First-principles data

* BiTiO3 (#221): WC mean density of states in a window of roughly ±0.2 eV centred on E_F 0.447 states/eV per atom
* Fe7Ni (#12), +2% biaxial strain in the (001) plane, other dimensions held: DFT (PBE) mean density of states in a window of roughly ±0.2 eV centred on E_F 0.896 states/eV per atom, spin polarization P close to the Fermi level 2.60 %, maximum atom-resolved spin moment 2.377 Bohr magnetons
* MnFe2Pt2Ni7 (#47): DFT (PBE) formation energy per atom -0.16 eV per atom
* Ga4Se3S, nanosheet: DFT (r2SCAN) (remark: doubtful) reciprocal of the direction-averaged inverse hole effective mass 2.646 m_e
* rutile TiO2: DFT (PBE) formation energy per atom -3.00 eV per atom [lab value: formation enthalpy = -942 kJ/mol (rutile, 298 K)]
* Cu2PbGeSe4 (#82): DFT (PBEsol) computed band gap 0.00 eV
* InScN2 (#156), +2% biaxial strain in the (0001) plane: DFT (PBEsol) volume per atom 14.9 A^3/atom
* Na3Hg (#225), at 6 GPa: DFT (PBEsol) computed band gap 0.00 eV
* Li3NbO4 (#62): hybrid DFT (HSE06) computed lowest direct band-gap energy E_dir 6.818 eV
* GeS (#63): HSE06@PBE computed lowest direct band-gap energy E_dir 1.432 eV [lab value: GeS (Pnma): smallest direct gap = 1.59 eV (single crystal, 295 K, photoreflectance)]
* RuCo5 (#12): DFT (r2SCAN) computed band gap 0.00 eV
* CdHg2Zn5S8 (#6): DFT-LDA reciprocal of the direction-averaged inverse hole effective mass 0.321 m_e
* Sr2Cr3MnO8 (#4): PBE+U lattice parameter a 5.407 Å, cell parameter along the b axis 9.759 Å, length of lattice vector c 7.615 Å, interaxial angle β in the conventional cell 95.00 deg
* GaB2N2Sb (#8), at 4 GPa: rVV10 longest Ga bond length in the first coordination shell 1.994 Å, relative change in volume ΔV/V_0 -14.85 %
* GaAlO3 (R-3), +0.75% biaxial strain in the (0001) plane: MACE-MPA-0 (machine-learned potential) E(ε) − E(0) 1.577 meV atom⁻¹, average of the two in-plane principal stresses (tension taken as positive) 3.575 GPa
* AlBN2 (#187): HSE06@PBE computed band gap 3.78 eV
* Cs2NiO2 (#139), -0.8% biaxial strain in the (001) plane: DFT (PBEsol) average electron effective mass 3.81 m_e
* Sn2C3Si3 (#8): DFT (r2SCAN) lattice parameter a 11.42 Å, cell parameter along the b axis 3.471 Å, length of lattice vector c 6.239 Å, ρ 4.841 g/cc, nearest-neighbor distance averaged over all atoms 1.913 Å, interaxial angle β in the conventional cell 97.28 deg
* GeSSe (#156): PET-MAD-S 1.6+D3(BJ) (machine-learned potential) wavenumber of the lowest-lying optical phonon at the Brillouin zone centre (negative if imaginary) 137.8 1/cm
* ScYAl2O6 (P-3m1), -2% biaxial strain in the (0001) plane: DFT (PBE) reciprocal of the direction-averaged inverse hole effective mass 1.213 m_e, E(ε) − E(0) 7.809 meV atom⁻¹, average of the two in-plane principal stresses (tension taken as positive) -5.615 GPa
* CSi3 (P3m1): DFT-LDA mean density of states in a window of roughly ±0.2 eV centred on E_F 0.227 states/eV per atom, mean Fermi velocity ⟨v_F⟩ 5.495 10⁵ m/s
* SiO2 (Fddd), +1% uniaxial strain along [100], other dimensions held: SevenNet-l3i5 (machine-learned potential) E(ε) − E(0) 0.816 meV atom⁻¹, σ (uniaxial, tension positive) 1.869 GPa
* InSbNi2O6 (R3), -3% biaxial strain in the (0001) plane: PET-OMat-S+D3(BJ) (machine-learned potential) volume per atom 10.9 A^3/atom
* cubic CaVO3 (#221), at 12 GPa: DFT (PBE) volume per atom 10.4 A^3/atom